Simulation summary

HISS+SOC predicts that a (101) slab of TaRh in P4/mmm (slab thickness = 13.7 Å) (remark: doubtful: it includes the strain energy of another functional's geometry) has a surface energy of 2.44 J/m2.
PBEsol gives Si substituting for Te in MgTe in F-43m (1 in 16) a net spin moment of the cell of 2 μB and a largest spin moment on one atom of 0.697 μB.
rVV10 predicts that Sr2SCl2 in C2/m has a shear modulus (Hill average) of 12.72 GPa, a Young's modulus (Hill average) of 32.50 GPa, an elastic constant C11 of 60.27 GPa, an elastic constant C12 of 18.07 GPa, an elastic constant C13 of 14.26 GPa and an elastic constant C33 of 25.62 GPa.
r2SCAN predicts that a (10-10) slab of Hf3PtCu2Zn3 in P-62m (slab thickness = 17.7 Å) has a work function of 3.90 eV.
r2SCAN gives V2Pd9Al in P4/mmm a lattice constant a of 3.856 Å and a lattice constant c of 11.70 Å.
PBEsol+D3(BJ) gives a (100) slab of MgLa2SiO6 in I4/m (slab thickness = 5.4 Å) a calculated band gap of 3.78 eV.
PBEsol gives a (100) slab of Ca2Ni2GaC in Immm (slab thickness = 4.0 Å) a work function of 3.46 eV.
vdW-DF3-opt2 gives a (10-10) slab of Hf2NbC3 in P-3m1 (slab thickness = 8.4 Å) (remark: doubtful: it includes the strain energy of another functional's geometry) a surface energy of 3.83 J/m2.
HSE06 predicts that a neutral platinum monovacancy in BaPtN in P4_2/mmc (24 atoms per supercell) has a density of states within about 0.4 eV of the Fermi level of 0.281 states/eV per atom.
optPBE-vdW gives a (10-10) slab of SrCu3Si2 in P6_3/mmc (slab thickness = 10.4 Å) a density of states within about 0.2 eV of the Fermi level of 0.354 states/eV per atom.
PBEsol gives a (010) slab of GdTaO4 in P2/c (slab thickness = 10.9 Å) a largest spin moment on one atom of 6.864 μB.
r2SCAN gives a (010) slab of Sc3PTe in P2_1/m (slab thickness = 3.9 Å) a surface energy of 1.10 J/m2.
PBEsol gives IrIn2 in Fm-3m a density of states within about 0.2 eV of the Fermi level of 0.491 states/eV per atom, a mean Fermi velocity of 8.246 10⁵ m/s, a shear modulus (Hill average) of 34.87 GPa, a Young's modulus (Hill average) of 95.45 GPa, an elastic constant C11 of 165.7 GPa and an elastic constant C12 of 98.93 GPa.
SevenNet-0 (machine-learned potential) gives the (001) surface of MnSi2 in I4/mmm (7.3 Å film) a surface energy of 1.39 J/m2.
r2SCAN gives Cl substituting for Se in RbAg3Se2 in P-3m1 (1 in 12) a substitution energy of 0.69 eV.
PBEsol gives NaCl-type UBi a density of states within about 0.4 eV of the Fermi level of 3.508 states/eV per atom, a spin polarisation near the Fermi level of 87.48 % and a largest spin moment on one atom of 2.385 μB. In the lab, it shows an ordered moment of 3 μB (for U).
r2SCAN gives La2Zn4Ga3Sn in C222 a lattice constant a of 6.186 Å, a lattice constant b of 6.197 Å and a lattice constant c of 10.64 Å.
PET-MAD-S 1.6 (machine-learned potential) predicts that Ba2CP2Br2 in C2/m has a volume of 33.7 Å³/atom.
PBEsol+DMFT predicts that Zr3Ni4Bi2Sb2 in I-42m has a largest lasting moment of a d shell in the paramagnet of 0.000 μB and a largest instantaneous moment of a d shell of 0.976 μB.
PBEsol gives a (110) slab of orthorhombic PtSi in Pnma (slab thickness = 6.1 Å) a surface energy of 1.69 J/m2.
GFN1-xTB (tight binding) gives As substituting for Ge (site 2 of 6) in Ge6Si5C in Pm (1 in 12) a density of states within about 0.4 eV of the Fermi level of 0.166 states/eV per atom.
r2SCAN predicts that Cu substituting for Pd (site 1 of 4) in Ti2NbPd8 in P-1 (1 in 24) has a lattice constant a of 3.947 Å, a lattice constant b of 6.367 Å, a lattice constant c of 7.269 Å, a mean distance from the doped site to its 12 nearest neighbours of 2.783 Å and a change in volume per atom of -0.500 %.
PBEsol gives neutral antisite aluminum on the yttrium sublattice in ordered YGa1.5Al1.5 in Pmmm (32 atoms per supercell) a density of states within about 0.4 eV of the Fermi level of 0.382 states/eV per atom.
MGGAC predicts that a neutral palladium monovacancy (next to 2 Ag, 8 Pd and 2 Pt) in PtPd6Ag in P4/mmm (32 atoms per supercell) has a density of states within about 0.4 eV of the Fermi level of 1.370 states/eV per atom.